Computed values

W2Mo3Ni (Cm) by AM05 (remark: doubtful: it includes the strain energy of another functional's geometry) -> E_f 0.29 eV/atom
PSbTi2 (P63/mmc) by LAK -> atomic volume 18.5 Å^3/atom
Cd6Mg2S5Se3 (P3m1) by PET-OMat-S (machine-learned potential) -> atomic volume 26.7 Å^3/atom
Au3Ag6In2 (C2/m) by r2SCAN -> near-Fermi-level density of states (DOS, window half-width ≈ 0.4 eV) 0.264 states/eV per atom, Hill-averaged shear modulus GH 23.02 GPa, VRH Young's modulus 64.46 GPa, νH 0.400, longitudinal wave velocity of the polycrystalline aggregate 3.354 km s⁻¹, transverse sound velocity vt of the polycrystalline aggregate 1.370 km s⁻¹
HgSeSn2Te2 (I4/mmm), keeping the Pb2HgSeTe2 lattice by HSE06 -> near-Fermi-level density of states (DOS, window half-width ≈ 0.2 eV) 0.077 states/eV per atom
Ga4Nb3O16Ta (C2), uniaxial ε_[001] = -3.6%, ε⊥ = 0 by evGW0@r2SCAN -> calculated minimum vertical band gap 5.322 eV
Au4CuIn (F-43m) by MS-PBEl -> calculated band-gap energy 0.00 eV
2H-Si by GFN1-xTB (tight binding) (remark: without LO-TO splitting) -> highest-frequency Γ mode without LO–TO splitting 439 1/cm [experimental value: highest zone-centre phonon 516 cm⁻¹ (4-layer polytype, powder, Raman at room temperature)]
As3GaIn3N (R3m) by PET-MAD-S 1.6 (machine-learned potential) -> atomic volume 24.0 Å^3/atom
BiF9Fe2 (P321), keeping the BiCo2F9 lattice by PBEsol -> calculated band-gap energy 0.52 eV
GaAl3P3As (Pm) by B3PW91 -> calculated band-gap energy 2.45 eV
alpha-AgS2Sb (C2/c), (100) biaxial strain, ε = +2.4% by r2SCAN+rVV10 -> calculated band-gap energy 1.58 eV [experimental value: unstrained AgS2Sb (miargyrite, C2/c): band gap 1.7 eV]